Calculated properties

hexagonal IrLi in P6̄m2 / r2SCAN / volume: 13 Å³ per atom [expt.: volume 13.36 Å³/atom (diffraction)]
orthorhombic Ta₃As₅ in Pmmm / PET-OMAD-S (machine-learned potential) / volume: 17 Å³ per atom
cubic SnZrPb₂O₆ in Fm3̄m / HSE06 / theoretical band gap: 3.7 eV
Ta4Si3Ge in Cmmm / PBE (remark: doubtful: it includes the strain energy of another functional's geometry) / formation energy: -0.2 eV per atom
monoclinic ordered TiSnS₂.₅Te₁.₅ in Pm, (001)-plane biaxial strain: +2.4%, cell clamped out of plane / PBE+D3(BJ) / mean distance to the nearest neighbour: 2.576 Å / shortest distance from Ti to its first shell of neighbours: 2.375 Å / longest distance from Ti to its first shell of neighbours: 2.508 Å
tetragonal Fe in I4/mmm, (110)-plane biaxial strain: -3.6%, cell clamped out of plane / PBE / net magnetic moment: 0.0 μB per atom [expt.: Fe (bct, I4/mmm): saturation moment per atom 2.2 μB (40 K, 0.8 nm film on MgO(001), Au capped, polarised neutron reflection)]
tetragonal NbRuSr₂O₆ in P4/mmm, biaxial ε∥ = -3%, (001) plane / PBE (remark: doubtful) / net magnetic moment: 0.1 μB per atom
cubic ReW in Pm3̄m, under 16 GPa / PBE / lattice constant a: 3.103 Å / density: 20.57 g/cm³ / mean distance to the nearest neighbour: 2.687 Å / mean distance from the W site to its 8 nearest neighbours: 2.687 Å
cubic PbCsBr₃ in Pm3̄m, lattice fixed to that of CsHgBr₃ / r2SCAN / theoretical band gap: 1.2 eV
BaCaHfZrO6 in F-43m / r2SCAN / formation energy: -3.6 eV per atom
tetragonal LaSiGeTaO₈ in I4̄m2, biaxial ε∥ = +1.5%, (100) plane / PBEsol (remark: doubtful) / mean electron effective mass: 2.02 electron masses
monoclinic CrMo₂NbN₄ in P2/m, +2.25% uniaxial strain parallel to [100] / PBEsol / density of states within about 0.2 eV of the Fermi level: 0.513 states/eV per atom / spin polarisation near the Fermi level: -6.45 % / largest spin moment on one atom: 0.527 μB / energy relative to the unstrained cell: 6.432 meV/atom / uniaxial stress, positive in tension: 9.706 GPa
orthorhombic ordered Ta₀.₅Nb₀.₅C in Imma / rVV10 (remark: doubtful: it includes the strain energy of another functional's geometry) / energy relative to the R-3m order: 2.479 meV/atom
monoclinic ordered Hf₀.₅Zr₀.₅O₂ in Pc, under uniaxial strain of +2.4% in the [010] direction, other dimensions fixed / SCAN (remark: doubtful) / mean electron effective mass: 1.91 electron masses
orthorhombic HFeO₂ in Pmn2₁ / SevenNet-l3i5 (machine-learned potential) / energy relative to the Pnma structure: 16.89 meV/atom
orthorhombic Si₂CN₄ in Aea2, biaxial ε∥ = +1.2%, (001) plane / GFN1-xTB (tight binding) (remark: doubtful) / hole mass (harmonic mean over directions): 2.647 m_e
rhombohedral Ni₂CoPtSi₈ in R3m, under 6 GPa / PBEsol / volume: 13 Å³ per atom
rhombohedral AlZnScO₄ in R3m / PBEsol / formation energy: -2.8 eV per atom
tetragonal SnZrSr₂O₆ in I4/m / BLYP / mean electron effective mass: 0.46 electron masses
hexagonal Sn₂AgAsBr₂ in P6̄m2, lattice fixed to that of KSn₂AsBr₂ / PBEsol / mean distance to the nearest neighbour: 2.982 Å / mean distance from the Ag site to its 6 nearest neighbours: 2.999 Å
monoclinic Sn₃TiS₄Se₄ in Cm, +3% uniaxial strain parallel to [100] / PET-OMAD-S (machine-learned potential) / volume: 24 Å³ per atom
hexagonal Y₅Si₃ in P6₃/mcm, -1.5% uniaxial strain parallel to [0001] / PET-OMAD-S (machine-learned potential) / energy relative to the unstrained cell: 1.593 meV/atom / uniaxial stress, positive in tension: -1.425 GPa
B2 OsHf, biaxial ε∥ = -1%, (111) plane / rev-vdW-DF2 / volume: 17 Å³ per atom [expt.: unstrained OsHf (Pm-3m): volume 16.99 Å³/atom (diffraction)]
rhombohedral GeS in R3m / rev-vdW-DF2 / energy relative to the rocksalt structure: -11.32 meV/atom